Simulation summary

* Ti5MoSb2 [I4/mcm]: r²SCAN volume per atom 18.1 Å³/atom
* SnRu2Np2 [P4/mbm]: GGA-PBE volume per atom 20.2 Å³/atom
* CuGaI4 [I-4]: r2SCAN+D4 volume per atom 36.1 Å³/atom; vs expt.: volume = 35.91 Å³/atom (diffraction)
* HgGa2Te4 [I-42m]: r2SCAN+rVV10 volume per atom 30.7 Å³/atom
* VLiN [P4/nmm]: r²SCAN volume per atom 9.7 Å³/atom
* beta-SrBr2 [Fm-3m]: r²SCAN volume per atom 33.8 Å³/atom; vs expt.: SrBr2 (P4/n): volume = 32.08 Å³/atom (diffraction)
* Zr5PbTe3Se [P3m1]: r²SCAN volume per atom 23.5 Å³/atom
* KAuSb [P63/mmc]: r2SCAN+rVV10 volume per atom 31.1 Å³/atom
* Sn3Pb2NbCs2 [Cmcm]: r²SCAN volume per atom 44.8 Å³/atom
* ZrUN2 [R-3m]: r²SCAN volume per atom 13.3 Å³/atom
* W5V5Ge2C8 [R3m], spin polarisation off: r²SCAN volume per atom 10.8 Å³/atom
* HfSc2CaO6 [P21]: r²SCAN volume per atom 11.9 Å³/atom
* OsFeCl8 [Immm]: HSE volume per atom 30.1 Å³/atom
* Co7Fe4Mn4Si5 [P1]: r²SCAN volume per atom 10.8 Å³/atom
* BeCoB [P-62m], spin polarisation off: r²SCAN volume per atom 7.4 Å³/atom
* RbGd(CO3)2 [C2/c]: r2SCAN+rVV10 volume per atom 13.6 Å³/atom
* Rb2BaAu4Te4 [Pmm2]: r²SCAN volume per atom 37.5 Å³/atom
* FeNiLa2O6 [Pmma]: r2SCAN+U volume per atom 11.8 Å³/atom
* Al4Ni15Sb [P4/mmm]: r²SCAN volume per atom 11.3 Å³/atom
* ZnNa2K2As2 [R-3m]: r²SCAN volume per atom 31.9 Å³/atom
* CuBiTeBr2 [P3m1]: HSEsol volume per atom 30.1 Å³/atom
* VScRbF6 [Imma]: r2SCAN+rVV10 volume per atom 16.4 Å³/atom
* Al2Ag2MgTm [C2221]: r²SCAN volume per atom 18.9 Å³/atom
* TaTbON2 [Pnma]: GGA-PBE volume per atom 12.5 Å³/atom
* ZrHfO4 [I-4m2]: r²SCAN volume per atom 14.2 Å³/atom
* elpasolite CrKCs2F6: r2SCAN+U volume per atom 18.2 Å³/atom; vs expt.: volume = 18.25 Å³/atom (diffraction)
* CsAgF5 [P4/nmm]: r2SCAN+rVV10 volume per atom 18.2 Å³/atom
* ThMn2RaO6 [P4/mmm]: r²SCAN volume per atom 12.4 Å³/atom
* BiYBa2O6 [R-3]: r2SCANh volume per atom 15.7 Å³/atom; vs expt.: BiYBa2O6 (Fm-3m): volume = 15.73 Å³/atom (diffraction)
* CuRhCe [Pnma]: r²SCAN volume per atom 18.3 Å³/atom
* HgPbCs2F6 [Fm-3m]: r²SCAN volume per atom 20.8 Å³/atom
* VMg2O3 [Imm2]: r²SCAN volume per atom 9.5 Å³/atom